ordered Sc₀.₅Ga₀.₂₅Al₀.₂₅N [No. 6] by LDA → theoretical largest energy gap near the Fermi level 2.556 eV, theoretical energy separation between the highest filled and lowest empty states 2.556 eV
Cd3ZnS4 [R3m] by DSH → theoretical largest energy gap near the Fermi level 2.735 eV, theoretical energy separation between the highest filled and lowest empty states 2.735 eV
Sb₂AsS₂ [No. 12], Nb substituting for Sb (3-fold site), site fraction 1/12 by HISS → theoretical largest energy gap near the Fermi level 0.591 eV, theoretical energy separation between the highest filled and lowest empty states 0.591 eV
Li2ZnGeSe4 [Pc], Na substituting for Li (site 1 of 2), 1 in 8 by LDA → theoretical largest energy gap near the Fermi level 1.794 eV, theoretical energy separation between the highest filled and lowest empty states 1.794 eV [measured: undoped Li2ZnGeSe4 (Pc): band gap = 2.5 eV (powder, diffuse reflectance)]
orthorhombic SiS2 [Ibam] by HSEsol → theoretical largest energy gap near the Fermi level 3.785 eV, theoretical energy separation between the highest filled and lowest empty states 3.785 eV
MgV2O6 [C2/m] by r2SCANh → theoretical largest energy gap near the Fermi level 3.836 eV, theoretical energy separation between the highest filled and lowest empty states 3.836 eV
Sn₃TiS₈ [No. 12] by HSE06 → theoretical largest energy gap near the Fermi level 0.841 eV, theoretical energy separation between the highest filled and lowest empty states 0.841 eV
SrCsSbBr₆ [No. 149], neutral Sb on the Br site, cell size N_atoms = 27 by HSE06 → theoretical largest energy gap near the Fermi level 2.074 eV, theoretical energy separation between the highest filled and lowest empty states 2.074 eV, total magnetic moment per cell 2 Bohr magnetons, maximum local spin moment 1.137 Bohr magnetons
ThRb₂Cl₂I₄ [No. 12], neutral I-site vacancy, cell size N_atoms = 36 by DSH → theoretical largest energy gap near the Fermi level 3.318 eV, theoretical energy separation between the highest filled and lowest empty states 2.079 eV, total magnetic moment per cell 1 Bohr magnetons, maximum local spin moment 0.283 Bohr magnetons
Y₃LaO₆ [No. 146] by HSE06 → theoretical largest energy gap near the Fermi level 5.784 eV, theoretical energy separation between the highest filled and lowest empty states 5.784 eV
AgCNS [Pnnm] by DD-PBE0 → theoretical largest energy gap near the Fermi level 4.511 eV, theoretical energy separation between the highest filled and lowest empty states 4.511 eV [measured: AgCNS (C2/c): band gap = 3.4 eV (powder, nanostructure, diffuse reflectance)]
RuLa₂BaO₆ [No. 148], neutral interstitial H atom, cell size N_atoms = 40 by HSE06 → theoretical largest energy gap near the Fermi level 1.578 eV, theoretical energy separation between the highest filled and lowest empty states 1.578 eV, total magnetic moment per cell 7 Bohr magnetons, maximum local spin moment 1.384 Bohr magnetons
PdLi₂TeO₆ [No. 146], As substituting for Te, site fraction 1/4 by HSE06 → theoretical largest energy gap near the Fermi level 2.843 eV, theoretical energy separation between the highest filled and lowest empty states 0.399 eV, total magnetic moment per cell 1 Bohr magnetons, maximum local spin moment 0.121 Bohr magnetons
ordered Sc₀.₂In₀.₄Al₀.₄N [No. 8], neutral In-site vacancy (site 1 of 2), cell size N_atoms = 30 by r²SCAN → theoretical largest energy gap near the Fermi level 2.678 eV, theoretical energy separation between the highest filled and lowest empty states 0.000 eV
In₂CaO₄ [No. 63] by AM05 → theoretical largest energy gap near the Fermi level 1.751 eV, theoretical energy separation between the highest filled and lowest empty states 1.751 eV [measured: In2CaO4 (Pnma): band gap = 3.2 eV (powder, approximate, RuO2-loaded photocatalyst)]
ordered AlP₀.₈₇₅As₀.₁₂₅ [No. 38], neutral P-site vacancy (site 2 of 5), cell size N_atoms = 32 by DSH (remark: doubtful) → theoretical largest energy gap near the Fermi level 1.115 eV, total magnetic moment per cell 1 Bohr magnetons